FeMnNi₆ [P4/mmm, no. 123], +3% uniaxial strain parallel to [001] by PBE → D(E) averaged from about 0.2 eV below to about 0.2 eV above E_F 0.733 states/eV per atom, spin polarization ratio near the Fermi energy -31.49 %, largest atomic spin magnetic moment 3.113 Bohr magnetons
Ge₂IrNi₃Si₂ [Pm, no. 6] by PBE → D(E) averaged from about 0.2 eV below to about 0.2 eV above E_F 0.284 states/eV per atom
CrMoN₂ [P-3m1, no. 164], pressurized to 4 GPa by r²SCAN (remark: doubtful) → D(E) averaged from about 0.2 eV below to about 0.2 eV above E_F 0.629 states/eV per atom, mean Fermi speed 4.643 10⁵ m/s
N₂TaW [P3m1, no. 156] by WC → D(E) averaged from about 0.2 eV below to about 0.2 eV above E_F 0.755 states/eV per atom, mean Fermi speed 2.764 10⁵ m/s
HfO₃Zn [R32, no. 155], +0.75% uniaxial strain parallel to [0001] by HSE06 → calculated bandgap energy 5.20 eV
BiCr₂LaO₆ [R3, no. 146], pressurized to 5 GPa by r²SCAN → calculated minimum direct band gap 2.046 eV
Sn2SSe3 [P-3m1], +1% biaxial strain in the (0001) plane by PBE+D3 → calculated minimum direct band gap 0.650 eV
BC₂Hf₃ [I4/mmm, no. 139] by PBEsol (remark: doubtful: it includes the strain energy of another functional's geometry) → heat of formation -0.79 eV atom⁻¹
As₃In₅Sb₂ [I-4m2, no. 119] by PBEsol → compression modulus 50 GPa
GeSi [Pmma, no. 51], under biaxial strain of -3% in the (010) plane, other dimensions fixed by PBEsol → mean nearest-neighbour (NN) spacing 2.340 Å, shortest bond length from Ge to its first coordination sphere 2.367 Å, longest center-to-vertex distance in the Ge coordination polyhedron 2.388 Å
alpha-germanium(II) sulfide by GW (G₀W₀@PBE) → calculated bandgap energy 1.40 eV; vs measured: band gap = 1.6 eV
rock-salt magnesium monoxide by PBE → cell volume per atom 9.8 Å^3/atom; vs measured: volume = 9.34 Å³/atom (diffraction)
MoSe₃TeW [P3m1, no. 156], ε_biax = -1.2% in the (0001) plane by PET-OMAD-S+D3(BJ) (machine-learned potential) → E_strained − E_unstrained 4.039 meV per atom, ⟨σ_∥⟩ (tension positive) -2.770 GPa
Ga2Al3P3As2 [Cm], -3% biaxial strain in the (100) plane by PBE → cell volume per atom 21.0 Å^3/atom
La2PbSnO6 [R-3], +2% biaxial strain in the (0001) plane by LDA → E_strained − E_unstrained 10.99 meV per atom, ⟨σ_∥⟩ (tension positive) 5.654 GPa
S₄Se₄Sn₃Zr [P3m1, no. 156], ε_biax = +1.2% in the (0001) plane by PET-MAD-S 1.6+D3(BJ) (machine-learned potential) → cell volume per atom 24.8 Å^3/atom
GeNi₂Si [P2₁/m, no. 11], ε_biax = -1.6% in the (100) plane by RPBE → cell volume per atom 13.1 Å^3/atom
Al₃EuPd₂ [P6/mmm, no. 191] by PBE+U → length of lattice vector a 9.566 Å, unit cell dimension c 4.283 Å; vs measured: a = 9.46, c = 4.275 Å (diffraction)
Al₆ErMn₆ [Immm, no. 71] by PBE → heat of formation -0.25 eV atom⁻¹
CuAu-I ordered InGaAs2 [P-4m2], -0.75% biaxial strain in the (001) plane by SevenNet-l3i5 (machine-learned potential) → cell volume per atom 26.5 Å^3/atom
L10 FeNi [P4/mmm, no. 123], -0.8% uniaxial strain parallel to [001] by SevenNet-0 (machine-learned potential) → E_strained − E_unstrained 0.313 meV per atom, uniaxial stress σ (positive in tension) -1.126 GPa
Bi₃S₆Sb, sheet by PBEsol (remark: doubtful) → ionisation energy 6.14 eV
TiCuNiAl [P4mm] by PET-OMat-S (machine-learned potential) → compression modulus 134 GPa
magnesium germanium nitride [P3m1, no. 156], ε_biax = +0.8% in the (0001) plane by PBEsol → cell volume per atom 12.1 Å^3/atom